Calculated properties

| Crystal | Symmetry | System | Method | Remark | Result | lab value |
|---|---|---|---|---|---|---|
| Sr2Pb4Te5S | C2/m | - | r2SCAN | - | calculated smallest direct gap 1.623 eV | - |
| orthorhombic MgCdZnTe$_{3}$ | Imm2, orthorhombic | - | HISS+SOC | - | calculated smallest direct gap 2.220 eV | - |
| Ge3Ga3Sb3SeS2 | P31m | - | rVV10 | - | volume 27.2 Å³ per atom | - |
| Sn3SiGe4 | Amm2 | +0.5% biaxial strain in the (100) plane | MACE-MPA-0 (machine-learned potential) | - | lowest optical phonon at the zone centre (negative if imaginary) 44.02 cm⁻¹ | - |
| antimonselite (antimony(III) selenide) | - | -1% uniaxial strain along [001] | rVV10 | - | volume 28.8 Å³ per atom | unstrained Sb2Se3 (Pnma): volume = 27.09 Å³/atom (diffraction) |
| trigonal InAl$_{3}$N$_{2}$As$_{2}$ | P3m1, trigonal | +3.6% shear strain between [1-100] and [11-20] | HSE12s | - | calculated band gap 0.00 eV | - |
| Ba2BiNbO6 | R-3 | +1% biaxial strain in the (0001) plane | r2SCAN | - | calculated band gap 2.46 eV | Ba2BiNbO6 (double perovskite, R-3): band gap = 2.8 eV (film, 300 K, UV-vis-NIR absorption) |
| ZrAu3 | P63/mmc | - | HSE06 | - | density of states within about 0.2 eV of the Fermi level 0.535 states/eV per atom | - |
| Ag2CdSiSe3Te | Cm | +1.5% biaxial strain in the (100) plane | HSE06 | - | volume 27.8 Å³ per atom | - |
| orthorhombic NbTiAl | Imma, orthorhombic | - | r2SCAN | - | density of states within about 0.2 eV of the Fermi level 0.885 states/eV per atom; Drude plasma energy (mean over directions) 3.922 eV; resistivity times mean free path, ρλ (mean over directions) 11.11 10⁻¹⁶ Ω m² | - |
| In2AlAs2P | Cm | - | HSE06 | - | calculated band gap 1.48 eV | - |
| PbGe9 | I-4m2 | - | PBEsol | without LO-TO splitting | highest zone-center phonon 271 cm⁻¹ | - |
| tetragonal BaAu$_{2}$P$_{4}$ | I4/mmm, tetragonal | - | PBEsol | - | elastic constant C33 109.3 GPa; elastic constant C44 2.26 GPa; Poisson's ratio (Hill average) 0.433 | - |
| trigonal Sn$_{3}$SeS$_{5}$ | P3m1, trigonal | +1.5% biaxial strain in the (0001) plane | mTASK | - | calculated smallest direct gap 2.280 eV | - |
| half-Heusler LuPdBi | F-43m | - | r2SCAN | without LO-TO splitting | highest zone-center phonon 144 cm⁻¹ | - |
| BaCdGa | P63/mmc | - | r2SCAN | - | formation energy -0.39 eV per atom | - |
| orthorhombic indium orthotantalate | Cmmm, orthorhombic | - | DD-RSH-CAM | - | calculated smallest direct gap 5.041 eV | - |
| cubic LiNbIrIn | F$\bar{4}$3m, cubic | - | mBJ | - | electron effective mass 0.30 electron masses | - |
| orthorhombic copper(I) dicyanamide | Cmcm, orthorhombic | +1% biaxial strain in the (001) plane | LDA | - | calculated band gap 2.40 eV | - |
| hexagonal Au$_{2}$Zn$_{4}$GeSi | P$\bar{6}$m2, hexagonal | - | AM05 | doubtful | density of states within about 0.2 eV of the Fermi level 0.430 states/eV per atom | - |
| rock-salt tantalum(IV) carbide | Fm$\bar{3}$m, cubic | +0.75% shear strain between [001] and [110] | r2SCAN | - | mean distance to the nearest neighbour 2.231 Å; shortest distance from C to its first shell of neighbours 2.231 Å; longest distance from C to its first shell of neighbours 2.231 Å | - |
| tetragonal K$_{4}$IClBr$_{2}$ | I$\bar{4}$, tetragonal | +0.75% biaxial strain in the (001) plane | HSEsol | - | calculated band gap 4.96 eV | - |
| orthorhombic Rb$_{2}$PtS$_{2}$ | Immm, orthorhombic | - | HSE12s+SOC | - | calculated smallest direct gap 3.140 eV | - |
| CuAgHgSnS4 | I-4 | - | r2SCAN+D3(BJ)-ATM | - | volume 22.6 Å³ per atom | - |